AlAs2Ga3P2 (space group #35)
functional: PBEsol
remark: without LO-TO splitting
highest-frequency Γ mode without LO–TO splitting: 417 cm-1

MnS2 (space group #166), biaxially strained by +2.4% in the (0001) plane
functional: r2SCAN+rVV10
remark: without LO-TO splitting
highest-frequency Γ mode without LO–TO splitting: 368 cm-1
measured: unstrained MnS2 (pyrite, Pa-3): highest zone-centre phonon = 480 cm⁻¹ (powder, Raman scattering in diamond anvil cell)

infinite-layer CaCuO2, [100] axis strained uniaxially by +1%
functional: rev-vdW-DF2
remark: without LO-TO splitting
highest-frequency Γ mode without LO–TO splitting: 606 cm-1
measured: CaCuO2 (infinite-layer, P4/mmm): highest zone-centre phonon = 573 cm⁻¹ (film, 300 K, infrared reflectivity)

Ga2InSeTe2 (space group #8), biaxially strained by -3% in the (001) plane
functional: r2SCAN+D3(BJ)
remark: without LO-TO splitting
highest-frequency Γ mode without LO–TO splitting: 286 cm-1

GeHgLi2S2Te2 (space group #5)
functional: r²SCAN
remark: without LO-TO splitting
highest-frequency Γ mode without LO–TO splitting: 382 cm-1

CSiTi2 (space group #160)
functional: HSE12s
remark: without LO-TO splitting
highest-frequency Γ mode without LO–TO splitting: 668 cm-1

ordered Si0.5Ge0.125Sn0.375 (space group #35)
functional: HSE06
remark: without LO-TO splitting
highest-frequency Γ mode without LO–TO splitting: 439 cm-1

Cd3SeTe3Zn (space group #8)
functional: r²SCAN
remark: without LO-TO splitting
highest-frequency Γ mode without LO–TO splitting: 183 cm-1

Hf3Te2 (space group I4/mmm), +4.5% uniaxial strain along [100]
functional: HSE06+D3(BJ)
remark: without LO-TO splitting
highest-frequency Γ mode without LO–TO splitting: 183 cm-1

Ca2MgS3 (space group P-3m1)
functional: PBEsol
remark: without LO-TO splitting
highest-frequency Γ mode without LO–TO splitting: 342 cm-1

alpha-SSn (space group #62)
functional: LDA
remark: without LO-TO splitting
highest-frequency Γ mode without LO–TO splitting: 278 cm-1

Au2GaSr (space group #166)
functional: SevenNet-0 (machine-learned potential)
remark: without LO-TO splitting
highest-frequency Γ mode without LO–TO splitting: 131 cm-1